| Formula | Space group | Case | Theory | Remark | Result | expt. |
|---|---|---|---|---|---|---|
| Hf4NbC5 | R-3m, No. 166 | - | r²SCAN | - | density 11.78 g/cm³; energy above competing phases 7 meV/atom; cohesive energy 8.00 eV/atom; states at Fermi level 0.21 per eV per atom | - |
| rocksalt ScP | - | - | r²SCAN | - | volume 19 Å³ per atom | volume = 18.74 Å³/atom (diffraction) |
| CoNi | R-3m | - | r²SCAN | - | largest atomic moment 1.96 μB; magnetisation 1.39 T; size of the spin polarisation at Fermi level 73 %; lead of parallel spins over the best other order 95 meV per magnetic atom | Co0.5Ni0.5 (alloy, fcc, Fm-3m): saturation moment per atom = 1.173 μB (298 K); CoNi (alloy, Fm-3m): ordered moment = 1.8 μB (for Co, neutron diffuse scattering) |
| Ba3Ca2Si2N6 | C2/c, No. 15 | - | r2SCAN+rVV10 | - | energy of formation -1.3 eV per atom | - |
| TaMoO5 | C2/c, No. 15 | - | spin-polarised G₀W₀@HSE06 (with r2SCAN+U's spin-orbit coupling added) | - | splitting of the conduction edge between the spins by G0W0 from HSE06 with spin-orbit coupling 0.30 eV; band gap by G0W0 from HSE06 with spin-orbit coupling 1.74 eV; margin from the conduction edge up to the lowest empty d level by G0W0 from HSE06 with spin-orbit coupling 0.00 eV | - |
| Cu2OF2 | Fddd, No. 70 | - | r2SCAN+U | - | bulk modulus 41 GPa | - |
| Ag3SiTe4 | I-42m | - | the RPA on the volume (on r2SCAN's orbitals) | - | volume by the RPA 30.16 Å³ per atom | - |
| Hf2Co7 | Fmmm, No. 69 | (130) slab | r²SCAN | - | work function 4.2 eV | - |
| In2Ru2O7 | Fd-3m | (110) surface | r²SCAN | - | ionization potential 4.9 eV | - |
| α-LiAlO2 | R-3m | - | derived from AFQMC on cohesion (with the RPA's size correction) | - | correlation contribution to the cohesive energy 1.71 eV per atom | - |
| Ni4TiGeO8 | F-43m | - | r²SCAN | - | volume 10 Å³ per atom | - |
| Hg3Se2Cl2 | I213, No. 199 | - | r2SCAN+rVV10 | - | volume 27 Å³ per atom | volume = 26.56 Å³/atom (diffraction) |
| CaPb3Se4 | Cmmm, No. 65 | - | r2SCAN+rVV10 | - | volume 28 Å³ per atom | - |
| Ba3Y2O5F2 | I4/mmm, No. 139 | - | HSE06 | - | computed least direct gap 5.22 eV | - |
| Sr4Cr3O10 | I4/mmm | double counting: fixed, bands: r2scan, kelvin: 600 | r2SCAN+DMFT at 600 K with a fixed double counting | - | magnetic ions' share of the states at the poorer edge of the gap by DMFT, taken as 0 if there is no gap or a wide band sets it 0.00 % | - |
| orthorhombic Ni4B3 | - | - | the RPA on the volume (on r2SCAN's orbitals) | - | volume by the RPA 8.40 Å³ per atom | volume = 8.36 Å³/atom (diffraction) |
| Th3Pd2Ge4 | C2/m, No. 12 | (310) slab | r²SCAN | - | surface energy 1.1 J/m² | - |
| SrMg2N2 | P-3m1, No. 164 | - | derived from AFQMC on cohesion (with the RPA's size correction) | - | correlation contribution to the cohesive energy 1.81 eV per atom | - |
| SrMn2Sb2 | I4/mmm, No. 139 | - | r²SCAN | - | density 5.52 g/cm³; energy above competing phases 21 meV/atom; cohesive energy 3.33 eV/atom | - |
| α-LiAlH4 | P21/c, No. 14 | (11-1) slab | r²SCAN | perhaps lowered by a distortion | surface energy 0.2 J/m² | - |
| CsCl-type CaTe | - | (100) slab | r²SCAN | - | ionization potential 5.8 eV | - |
| Nb2CS MAX phase | P63/mmc | - | the RPA on formation and cohesion (on r2SCAN's orbitals) | - | cohesive energy by the RPA 6.89 eV per atom; formation energy by the RPA -0.95 eV per atom | - |
| SbPO2F6 | P-1, No. 2 | - | r2SCAN+rVV10 | - | energy of formation -2.5 eV per atom | - |
| Ca4Al2Si2O11 | C2 | - | r²SCAN | - | computed band gap 5.6 eV | - |